tetragonal Ba122 / PBEsol / unit-cell parameter a: 3.918 Å / unit-cell edge length c: 12.41 Å / crystal density: 6.952 g/cc / average nearest-neighbor distance: 2.512 Å / distance from arsenic to the closest atom in its first coordination shell: 2.300 Å / longest center-to-vertex distance in the As coordination polyhedron: 2.300 Å; vs experiment: a = 3.962, c = 13.017 Å (tetragonal ThCr2Si2-type, powder, 297 K, X-ray diffraction)
CoNiGeSi [Pm] / PBEsol / distance from silicon to the closest atom in its first coordination shell: 2.237 Å / longest center-to-vertex distance in the Si coordination polyhedron: 2.762 Å
Ta2S5 [Pmm2] / PBEsol / cell volume per atom: 22 Å3/atom
zinc-blende ZnS [F-43m] / PBE / theoretical band gap: 2.0 eV; vs experiment: band gap = 3.6 eV (sphalerite)
Mn3SnN [R-3m] / PBE / cell volume per atom: 13 Å3/atom
LaLuO3 [P63/mmc] / PBE / cell volume per atom: 16 Å3/atom
AlBN2 [P3m1] / PBEsol / cell volume per atom: 8 Å3/atom
Hf3Se5Te, two-dimensional structure, +1.2% biaxial strain in its plane / PW91 / IP: 5.4 eV
β-LiPb [Pm-3m] / PBE+D3 / theoretical band gap: 0.0 eV
CdCu3SnSiO8 [R3m], -3% biaxial strain in the (0001) plane / HSE06 / theoretical band gap: 2.9 eV
W2Se3S [Cm], +3% biaxial strain in the (100) plane, other dimensions held / r2SCAN+rVV10 / harmonic mean of the directional hole effective masses: 0.724 m_0 / energy relative to the unstrained structure: 27.51 meV per atom / mean biaxial stress (tension positive): 6.969 GPa
Zr3HfO8 [Amm2] / PBEsol / cell volume per atom: 11 Å3/atom
FeCo2NiB4 [Pm], -4.5% biaxial strain in the (100) plane / PBE / unit-cell parameter a: 4.118 Å / lattice parameter b: 2.898 Å / unit-cell edge length c: 5.013 Å / crystal density: 7.652 g/cc / average nearest-neighbor distance: 1.920 Å / distance from nickel to the closest atom in its first coordination shell: 2.086 Å
Sn2ScTaO6 [P4/mmm] / LDA / cell volume per atom: 13 Å3/atom
half-Heusler YNiBi, -3% biaxial strain in the (001) plane / revPBE / lowest q = 0 optical phonon frequency ν_opt (minus sign if imaginary): 142.3 cm⁻¹
Rb2MnS2 [Ibam] / PBEsol / highest spin moment of any atom: 4.422 Bohr magnetons
In2AlGaO6 [R3] / r2SCAN / effective mass of electrons: 0.24 m_0
PbHgSSe [Pmm2] / r2SCAN / effective mass of electrons: 0.25 m_0
SiSn [F-43m] / r2SCAN / formation enthalpy: 0.2 eV atom⁻¹
HfMoN2 [P-6m2], -0.8% biaxial strain in the (10-10) plane / PBE / DOS within ~0.2 eV of EF: 0.291 states/eV per atom / ⟨vF⟩: 2.322 10⁵ m/s
Ag2BiPS4 [C2/m] / PET-OMat-S+D3(BJ) (machine-learned potential) / arithmetic mean of the Voigt and Reuss shear moduli: 22.48 GPa / Young's modulus E in the Hill approximation: 61.21 GPa / Poisson's ratio (Hill): 0.361 / longitudinal acoustic velocity (polycrystalline average): 4.047 km s⁻¹ / S-wave velocity of the polycrystalline material: 1.887 km s⁻¹ / elastic-constant Debye temperature TD: 236.3 K
ScTaPd6 [P4/mmm], +3% uniaxial strain along [001] / CHGNet 0.3.0 (machine-learned potential) / cell volume per atom: 16 Å3/atom
TaNb2VO10 [Pm] / LDA (remark: doubtful) / effective mass of electrons: 2.12 m_0
Co2NiSi6 [P-3m1] / MACE-MPA-0 (machine-learned potential) / cell volume per atom: 13 Å3/atom
PZO (PbZrO3) [Cmcm], +0.8% uniaxial strain along [100] / r2SCAN / unit-cell parameter a: 8.275 Å / lattice parameter b: 8.299 Å / unit-cell edge length c: 8.292 Å / crystal density: 8.082 g/cc / average nearest-neighbor distance: 2.194 Å / distance from lead to the closest atom in its first coordination shell: 2.493 Å; vs experiment: unstrained PbZrO3 (Pbam): density = 8.3 g/cm³
AgInSn [F-43m] / PBEsol / lowest q = 0 optical phonon frequency ν_opt (minus sign if imaginary): 69.59 cm⁻¹
MnCo2 [P-3m1], -1% uniaxial strain along [1-100] / MEAM (force field) / cell volume per atom: 11 Å3/atom
In3GaN4 [P1], Cm order with 42% unlike pairs / PBEsol (remark: doubtful: it relaxed to a cell whose proportions differ from the given one's by over 8%) / cell volume per atom: 14 Å3/atom
TiO2-II [Pbcn], -2% uniaxial strain along [010] / PBE / cell volume per atom: 10 Å3/atom; vs experiment: unstrained TiO2 (P42/mnm): volume = 10.39 Å³/atom (diffraction)
Dy4CrCd [F-43m] / PBE / unit-cell parameter a: 13.69 Å
HgZnTe2 [P-4m2] / LDA (remark: without LO-TO splitting) / top zone-centre optical mode: 181 cm⁻¹
1T-hafnium disulfide / LDA / lowest q = 0 optical phonon frequency ν_opt (minus sign if imaginary): 153.3 cm⁻¹